{"formula": "MnSe", "sg": "Fm-3m", "xc": "DFT (PBE)", "remark": "not the ground state", "net magnetic moment [μB/atom]": 2.26}
{"formula": "CuCo9", "sg": "Amm2", "case": "(010) surface plane, slab thickness = 6.3 Å", "xc": "DFT (LDA)", "net magnetic moment [μB/atom]": 1.58}
{"formula": "CuCo", "sg": "P-6m2", "case": "(11-20) surface plane, slab thickness = 6.2 Å", "xc": "DFT (PBE)", "net magnetic moment [μB/atom]": 0.89}
{"formula": "PdPtFe2", "sg": "Pmmm", "case": "(110) surface plane, slab thickness = 8.7 Å", "xc": "DFT (LDA)", "net magnetic moment [μB/atom]": 1.64}
{"formula": "Mn4ZnCaSe8", "sg": "F-43m", "xc": "DFT (r2SCAN)", "remark": "not the ground state", "net magnetic moment [μB/atom]": 1.14}
{"formula": "half-Heusler FeTiSb", "xc": "DFT (PBEsol)", "net magnetic moment [μB/atom]": 0.32}
{"formula": "NiMoSi", "sg": "F-43m", "case": "(110) surface plane, slab thickness = 5.9 Å", "xc": "DFT (PBE)", "net magnetic moment [μB/atom]": 0.19}
{"formula": "rutile VO2", "sg": "P4_2/mnm", "xc": "WC", "net magnetic moment [μB/atom]": 0.33}
{"formula": "Hf4TiCrN6", "sg": "Cmmm", "xc": "DFT (PBE)", "net magnetic moment [μB/atom]": 0.24}
{"formula": "SnMnCu2S4", "sg": "Fmm2", "xc": "r2SCAN+rVV10", "net magnetic moment [μB/atom]": 0.62, "expt.": "SnMnCu2S4 (I-42m): saturation moment per atom = 0.5875 μB (in a saturating field, 1.4 K, vibrating-sample magnetometry)"}
{"formula": "RhCoAl2", "sg": "P4/mmm", "xc": "WC", "net magnetic moment [μB/atom]": 0.05}
{"formula": "Rh2FeSb", "sg": "I4/mmm", "case": "(100) surface plane, slab thickness = 6.1 Å", "xc": "DFT (PBE)", "net magnetic moment [μB/atom]": 0.88}
{"formula": "AlCdCuMn", "sg": "P4mm", "case": "(110) surface plane, slab thickness = 6.0 Å", "xc": "DFT (LDA)", "net magnetic moment [μB/atom]": 0.85}
{"formula": "NbHf2TiO8", "sg": "Pmmm", "xc": "rSCAN", "net magnetic moment [μB/atom]": 0.04}
{"formula": "Fe3Mn", "sg": "Cmmm", "xc": "DFT (LDA)", "net magnetic moment [μB/atom]": 1.72}
{"formula": "VSnSe4", "sg": "P2/m", "case": "sheet, 2 layers", "xc": "r2SCAN+D3(BJ)", "net magnetic moment [μB/atom]": 0.18}
{"formula": "PdCo", "sg": "R-3m", "case": "(10-10) surface plane, slab thickness = 4.6 Å", "xc": "DFT (PBEsol)", "net magnetic moment [μB/atom]": 1.13}
{"formula": "GdPt3", "sg": "Pm-3m", "xc": "DFT (r2SCAN)", "net magnetic moment [μB/atom]": 1.76}
{"formula": "MnO", "case": "(110) surface slab, thickness of about 9 Å, with substitution of the outermost Mn by Cd", "xc": "DFT (PBEsol)", "net magnetic moment [μB/atom]": 1.42}
{"formula": "Co2Mg", "sg": "P6_3/mmc", "case": "(10-10) surface plane, slab thickness = 12.3 Å", "xc": "DFT (PBEsol)", "net magnetic moment [μB/atom]": 0.91}
{"formula": "TaCrSe4", "sg": "Pmn2_1", "case": "2D sheet, 1L", "xc": "DFT (PBE)", "net magnetic moment [μB/atom]": 0.46}
{"formula": "CrZrCN", "sg": "P3m1", "xc": "DFT (LDA)", "net magnetic moment [μB/atom]": 0.00}
{"formula": "Pt3Ni2La", "sg": "Cmmm", "xc": "DFT (r2SCAN)", "net magnetic moment [μB/atom]": 0.26}
{"formula": "half-Heusler BiPdCe", "case": "(110) surface plane, slab thickness = 4.9 Å", "xc": "DFT (PBE)", "net magnetic moment [μB/atom]": 0.33}